First-principles data

GGA-PBEsol predicts that B1 InN (remark: without LO-TO splitting) has a highest Γ-point phonon frequency of 278 cm⁻¹. In the lab, InN (F-43m) shows a highest zone-centre phonon of 457 cm⁻¹ (film, Raman scattering).